Computed values

Crystal  Space group  Case  Functional  Remark  Result  observed
cubic SrTiO3  -  -2% isotropic strain within the (111) plane  PET-OMAD-S (machine-learned potential)  -  mean atomic volume 11.5 Å^3/atom  unstrained SrTiO3 (Pm-3m): volume 11.85 Å³/atom (diffraction)
Hg2MgSTe2  Imm2  under uniaxial strain of +2% in the [100] direction, other dimensions fixed  DFT-LDA  -  energy difference ΔE with respect to the unstrained lattice 2.680 meV atom⁻¹; σ_uniaxial (tensile > 0) 1.596 GPa  -
ordered Sc0.75In0.25N  P21/m  uniaxial strain ∥ [100]: -1.5%  SevenNet-l3i5+D3(BJ) (machine-learned potential)  -  energy difference ΔE with respect to the unstrained lattice 2.431 meV atom⁻¹; σ_uniaxial (tensile > 0) -4.480 GPa  -
Mn2OS  R-3m  -  GGA-PBE  -  E_f -0.87 eV atom⁻¹  -
gamma-Si3N4  Fd-3m  -  HSE06@PBE  -  calculated lowest direct band-gap energy E_dir 4.686 eV  band gap 4.8 eV (c (cubic))
Ga3PAs2  P3m1  -  GGA-PBE  -  mean atomic volume 22.7 Å^3/atom  -
ordered ZrSTe0.5Se0.5  P3m1  -  r²SCAN  -  density of states within about 0.4 eV of the Fermi energy 0.150 states/eV per atom  -
SbO2  I41/amd  -  GGA-PBEsol  doubtful  structural energy difference relative to the C2/c form 230.9 meV atom⁻¹  -